revTPSS gives Sc2Ti6N [Fm-3m] (+3% uniaxial strain along [001]) a DOS within ~0.2 eV of E$_F$ of 1.332 states/eV per atom.

GGA-PBEsol gives cubic TiFe$_4$In [F-43m, #216] (remark: doubtful) an E$_{form}$ of -0.18 eV per atom.

PET-OMat-S (machine-learned potential) gives ScNiBi2 [P4/nmm] (at 1.5 GPa) an average volume per atom of 22.1 Å3/atom.

PBEsol+DMFT predicts that tetragonal Ti$_4$WCu$_3$ [P4/mmm, #123] (-3% (100) biaxial strain) has a largest screened d-shell local moment in the paramagnetic phase of 0.563 Bohr magnetons, a largest instantaneous d-shell magnetic moment of 1.745 Bohr magnetons and a QP mass enhancement of 1.362.

DFT-LDA predicts that orthorhombic Ti$_3$TaC$_3$ [Cmcm, #63] (remark: doubtful: it includes the strain energy of another functional's geometry) has an E$_{form}$ of -0.79 eV per atom.

rev-vdW-DF2 predicts that trigonal In$_6$TeSe$_2$S$_3$ [P3m1, #156] (-3% axial strain in the [11-20] direction) has an E(ε) − E(0) of 4.790 meV/atom and an axial stress under uniaxial loading (tensile positive) of -1.755 GPa.

MACE-MPA-0 (machine-learned potential) predicts that rhombohedral SrPdP$_2$O$_6$ [R3, #146] (remark: doubtful: it relaxed to a cell whose proportions differ from the given one's by over 8%) has a lowest optical-branch frequency at the BZ center (negative for an imaginary mode) of 74.38 cm⁻¹.

B3LYP gives CsLaCdTe3 [Cmcm] (+0.75% uniaxial strain along [100]) a theoretical bandgap of 2.86 eV.

MACE-MPA-0 (machine-learned potential) gives VMnFeMg [F-43m] a Voigt–Reuss–Hill shear modulus of 49.54 GPa, a VRH-averaged elastic modulus E of 130.0 GPa, an elastic modulus C$_{11}$ of 171.3 GPa, an elastic modulus C$_{12}$ of 87.58 GPa, an elastic modulus C$_{44}$ of 55.45 GPa and a VRH Poisson's ratio of 0.312.

r²SCAN+D3(BJ) predicts that gray As [R-3m, #166] (+2% axial strain in the [1-100] direction) has an average volume per atom of 21.7 Å3/atom. As measured, unstrained As (R-3m) has a volume of 21.52 Å³/atom (299 K, diffraction).

r²SCAN+D4 gives orthorhombic C$_{14}$H$_8$N$_2$Se$_3$ [Pca2$_1$, #29] (external pressure of 2 GPa) an effective mass of electrons of 2.63 mₑ.

r²SCAN+rVV10 predicts that CuSn2Zn3O6 [P4mm] has a DOS within ~0.4 eV of E$_F$ of 0.092 states/eV per atom, a spin polarization around the Fermi energy of -13.68 % and a highest spin moment of any atom of 0.161 Bohr magnetons.

r²SCAN+D3(BJ) gives trigonal La$_2$GeBr$_2$ [P-3m1, #164] (+3.38% [1-100]/[11-20] shear strain) (remark: doubtful) an effective mass of electrons of 0.34 mₑ.

GGA-PBEsol gives rhombohedral ScNiCr$_2$O$_6$ [R3, #146] (-3.6% axial strain in the [11-20] direction) a DOS within ~0.2 eV of E$_F$ of 0.480 states/eV per atom, a spin polarization around the Fermi energy of 99.89 %, a highest spin moment of any atom of 2.420 Bohr magnetons, an E(ε) − E(0) of 8.725 meV/atom and an axial stress under uniaxial loading (tensile positive) of -7.680 GPa.

r²SCAN predicts that Sr2Ta2O7 [Cmc21] (+3% biaxial strain in the (001) plane) has an average volume per atom of 14.6 Å3/atom. Experimentally, unstrained Sr2Ta2O7 (Cmc21) has a volume of 13.84 Å³/atom (diffraction).

GGA-PBEsol gives Gd2Mn2O7 [C2/m] (-3.6% uniaxial strain along [100]) a DOS within ~0.4 eV of E$_F$ of 0.328 states/eV per atom, a spin polarization around the Fermi energy of 86.88 %, a highest spin moment of any atom of 6.820 Bohr magnetons, an E(ε) − E(0) of 6.651 meV/atom and an axial stress under uniaxial loading (tensile positive) of -3.732 GPa.

GGA-PBEsol predicts that Pt7Pd2 [P-62m] has a DOS within ~0.2 eV of E$_F$ of 1.873 states/eV per atom, a Voigt–Reuss–Hill shear modulus of 36.97 GPa, a VRH-averaged elastic modulus E of 106.0 GPa, an elastic modulus C$_{11}$ of 329.3 GPa, an elastic modulus C$_{12}$ of 280.0 GPa and an elastic modulus C$_{13}$ of 168.8 GPa.

MACE-MPA-0 (machine-learned potential) gives YNiGe2 [Cmcm] an average volume per atom of 18.1 Å3/atom.

r²SCAN gives monoclinic Sr$_2$MgGa$_2$As$_4$ [C2/m, #12] an average volume per atom of 24.1 Å3/atom.

HSE gives FePbTeO6 [P-31m] a magnetic moment of 0.22 μB per atom.

GGA-PBEsol gives tetragonal Co$_3$Ni [I4/mmm, #139] a DOS within ~0.2 eV of E$_F$ of 1.026 states/eV per atom, a spin polarization around the Fermi energy of -70.75 % and a highest spin moment of any atom of 1.644 Bohr magnetons.

GGA-PBEsol predicts that WNi7 [I4/mmm] has an E$_{form}$ of -0.05 eV per atom.

HSEsol gives trigonal Zr$_3$Br$_2$Cl$_4$ [P3m1, #156] a theoretical bandgap of 1.03 eV.

r²SCAN gives triclinic Ag$_3$AuS$_6$ [P1, #1] (remark: doubtful: two programs disagree under PBEsol) an E$_{form}$ of 0.14 eV per atom.